First-principles data

Q: What does r2SCAN meta-GGA give for In3 O6 Y1 (space group No. 73)?
A: The density is 6.47 g/cm3, the formation energy ΔEcp relative to the most competing phases is 31 meV per atom and the E_coh per atom is 5.16 eV per atom.

Task: estimate the r2SCAN meta-GGA result for Fe2 S8 Si1 Zn3 (space group No. 7).
Answer: bulk elastic modulus 42 GPa

Q: What does r2SCAN+rVV10 give for F1 O4 P1 Sn2 (space group No. 2) (spin-paired calculation)?
A: The density is 4.59 g/cm3 and the E_coh per atom is 4.95 eV per atom.

Task: estimate the r2SCAN+rVV10 result for Pt3 Sb5 Ti1 (space group No. 4).
Answer: atomic volume 21.9 Å^3/atom

Q: What does r2SCAN meta-GGA give for Ge5 Ho2 Rh3 (space group No. 72)?
A: The formation enthalpy is -0.83 eV per atom.

Q: What does r2SCAN meta-GGA give for K4 Li1 N3 Sn2 (space group No. 15)?
A: The formation enthalpy is -0.25 eV per atom.

Task: estimate the r2SCAN meta-GGA result for Al (space group No. 227).
Answer: atomic volume 27.4 Å^3/atom
In experiments on Al (Fm-3m), the volume is 16.41 Å³/atom (diffraction).

Q: What does r2SCAN meta-GGA give for Fe6Zn (space group C2/m)?
A: The formation enthalpy is 0.01 eV per atom.

Q: What does r2SCAN meta-GGA give for Dy1 Hf1 Yb1 (space group No. 147) (remark: 4f moments left out; the magnetic order is undecided)?
A: The magnetization M is 0.00 μ_B/atom.

Task: estimate the r2SCAN meta-GGA result for Cu2ZrRuO6 (space group P1).
Answer: atomic volume 11.1 Å^3/atom

Task: estimate the r2SCAN+U+rVV10 result for Co1 In1 O5 Te1 (space group No. 14).
Answer: calculated smallest direct gap 2.34 eV

Q: What does r2SCAN meta-GGA give for Co12 Pt1 Rh3 (space group No. 160)?
A: The bulk elastic modulus is 217 GPa.

Q: What does r2SCAN meta-GGA give for Mo1 O2 Sc1 (space group No. 2)?
A: The formation enthalpy is -2.66 eV per atom.

Q: What does r2SCAN meta-GGA give for Y2ScZrO5N (space group P1)?
A: The shear modulus is 77 GPa and the E-modulus is 200 GPa.

Task: estimate the r2SCAN meta-GGA result for the (331) surface of PrCd3 (space group Fm-3m).
Answer: E_vac − EF 3.89 eV

Q: What does r2SCAN meta-GGA give for Co2 Ga1 (space group No. 139)?
A: The shear modulus is 64 GPa and the E-modulus is 170 GPa.